First-principles data

formula & space group & system & functional & remark & result & observed \\
\hline
HfN & P6$_{3}$/mmc, No. 194 & - & DFT (LDA) & - & mean atomic volume 11.1 Å3/atom & HfN (Fm-3m): volume = 11.53 Å³/atom (diffraction) \\
FeSi & P6/mmm, No. 191 & - & revPBE & doubtful: it includes the strain energy of another functional's geometry & total energy with respect to the P213 structure 188.3 meV atom⁻¹ & - \\
NaI & Fm$\bar{3}$m, No. 225 & - & PBE0 & - & calculated E$_{g}$ 5.36 eV & band gap = 5.9 eV (rock salt, mostly low-temperature values) \\
Cd4Hg2SSe5 & P3m1 & +1% uniaxial strain along [0001] & DFT-r2SCAN & - & calculated minimum direct energy gap 0.241 eV & - \\
BaCaV$_{2}$O$_{6}$ & P4/mmm, No. 123 & in the SrCaV$_{2}$O$_{6}$ lattice & DFT-PBEsol & - & DOS within ~0.2 eV of E$_{F}$ 0.308 states/eV per atom; spin polarization near E$_{F}$ 7.61 % & - \\
I$_{2}$MoP$_{2}$W & No. 26 & - & rev-vdW-DF2 & - & DOS within ~0.4 eV of E$_{F}$ 0.607 states/eV per atom & - \\
InGaSTe & Pmn2$_{1}$, No. 31 & - & rSCAN & - & direction-averaged hole mass m$_{h}$ (harmonic mean) 0.364 m_e & - \\
Ba$_{2}$YInSe$_{5}$ & Cmc2$_{1}$, No. 36 & +4.5% biaxial (001) strain at constant perpendicular cell length & PBE0@PBE & - & calculated E$_{g}$ 2.47 eV & unstrained Ba2YInSe5 (Cmc21): band gap = 2.31 eV (powder, diffuse reflectance) \\
Ca$_{2}$BiNbO$_{6}$ & Pmm2, No. 25 & - & DFT-PBEsol & - & crystal density 4.861 g/cm³; mean nearest-neighbour (NN) spacing 2.043 Å; a 3.868 Å; lattice constant b 7.771 Å; c-axis length 5.433 Å; average Ca-site bond length (8 nearest neighbors) 2.697 Å & - \\
CrFe$_{3}$O$_{6}$ & R3, No. 146 & - & DFT-PBE & - & mean atomic volume 10.0 Å3/atom & - \\
Cs$_{2}$SiS$_{4}$ & C2/m, No. 12 & - & DFT-PBE & - & direction-averaged hole mass m$_{h}$ (harmonic mean) 1.967 m_e & - \\
PtNi$_{5}$Ge$_{2}$Si$_{4}$ & Pm, No. 6 & (010) biaxial strain, ε = +1.5% & DFT-PBEsol & - & distance from silicon to the furthest atom in its first coordination sphere 2.780 Å; out-of-plane strain ε$_{⊥}$ for the (010) orientation -2.202 % & - \\
2H-WSe$_{2}$ & P6$_{3}$/mmc, No. 194 & uniaxial [0001] strain of -3% & PBE+D3(BJ) & - & frequency of the lowest Γ-point optical mode (negative values denote imaginary frequencies) 32.64 1/cm; average high-frequency dielectric constant 13.85; n$_{avg}$ (long-wavelength limit, mean over directions) 3.721 & unstrained WSe2 (P63/mmc): refractive index = 4.5 (at 589 nm, only one index listed) \\
AuPdSn$_{2}$ & P$\bar{3}$1m, No. 162 & at p = 6 GPa & DFT-PBEsol & - & mean atomic volume 19.9 Å3/atom & - \\
Rb2MnV2O7 & P-421m & - & PBE+U & - & E$_{f}$ -2.39 eV atom⁻¹ & - \\
SrMnV$_{2}$O$_{7}$ & P2$_{1}$, No. 4 & - & PBE+U & - & maximum atom-resolved spin moment 3.860 μ_B & - \\
Ti3Pd4NiSi8 & Pm & -0.5% uniaxial strain along [100] & DFT-PBE & - & DOS within ~0.4 eV of E$_{F}$ 0.434 states/eV per atom; strain energy per atom 0.177 meV atom⁻¹; σ$_{uniaxial}$ (tensile > 0) -0.690 GPa & - \\
Sr$_{2}$TiNbO$_{6}$ & P4/mmm, No. 123 & uniaxial [110] strain of +2.4% & optB88-vdW & - & DOS within ~0.2 eV of E$_{F}$ 0.201 states/eV per atom & - \\
Hf2ZrSnO8 & Amm2 & - & SevenNet-0 (machine-learned potential) & - & mean atomic volume 11.6 Å3/atom & - \\
Y$_{3}$AlO$_{6}$ & R3, No. 146 & uniaxial [11$\bar{2}$0] strain of -2.4% & DFT-PBEsol & - & c-axis length 14.29 Å; crystal density 5.214 g/cm³; mean nearest-neighbour (NN) spacing 2.021 Å; minimum first-shell distance around Y 2.150 Å; distance from yttrium to the furthest atom in its first coordination sphere 2.389 Å; mean ε$_{trans}$ 0.929 % & - \\
BAl$_{7}$N$_{8}$ & P3m1, No. 156 & - & PET-OMAD-S (machine-learned potential) & - & mean atomic volume 9.9 Å3/atom & - \\
Sr$_{2}$Zr$_{2}$P$_{3}$Cl$_{3}$ & Amm2, No. 38 & at p = 1 GPa & DFT-PBE & doubtful & DOS within ~0.2 eV of E$_{F}$ 0.101 states/eV per atom & - \\
Ru$_{2}$GeSi & P2$_{1}$, No. 4 & +1.5% strain along [010], no Poisson relaxation & DFT-HSE06 & doubtful: the step to a band edge, which was taken from another method's bands, may not hold here & calculated E$_{g}$ 0.57 eV & unstrained RuSi0.5Ge0.5 (alloy, P213): band gap = 0.2 eV (electrical transport) \\
TiS2 & P-3m1 & +3% biaxial strain in the (0001) plane & PBE+D3(BJ) & doubtful & DOS within ~0.2 eV of E$_{F}$ 0.145 states/eV per atom & - \\
ZrMoC$_{2}$ & R$\bar{3}$m, No. 166 & at p = 9 GPa & DFT-PBE & - & DOS within ~0.2 eV of E$_{F}$ 0.318 states/eV per atom; mean carrier speed at the Fermi energy 5.029 10⁵ m/s & - \\
MnTaC$_{2}$ & Amm2, No. 38 & - & PW91 & - & net magnetic moment μ 0.24 μB per atom & - \\
CsCl-type PdAl & - & at p = 10 GPa & DFT-PBEsol & without LO-TO splitting & highest phonon wavenumber at q = 0 (without LO–TO splitting) 272 1/cm & - \\
Cs$_{2}$AgTaS$_{4}$ & Fddd, No. 70 & - & DFT-PBE & - & mean atomic volume 34.4 Å3/atom & volume = 32.40 Å³/atom (diffraction) \\
GeHfO$_{4}$ & Cmmm, No. 65 & - & GW (G0W0 from PBE) & - & calculated E$_{g}$ 3.03 eV & - \\
Li2TiO3 & C2/m & C2/m order with 50% unlike pairs & SevenNet-l3i5 (machine-learned potential) & - & energy per atom referenced to the C2/c atomic arrangement 0.005 meV atom⁻¹ & - \\
C & - & 2D form, +1.2% in-plane uniaxial strain perpendicular to the shortest lattice vector & SCAN & - & strain energy per atom 3.769 meV atom⁻¹; uniaxial stress as force per unit width (positive for tension) 4.229 N/m & - \\
Ge$_{3}$Si & P$\bar{6}$m2, No. 187 & +3% strain along [0001], no Poisson relaxation & DFT-r2SCAN & - & frequency of the lowest Γ-point optical mode (negative values denote imaginary frequencies) 53.10 1/cm & - \\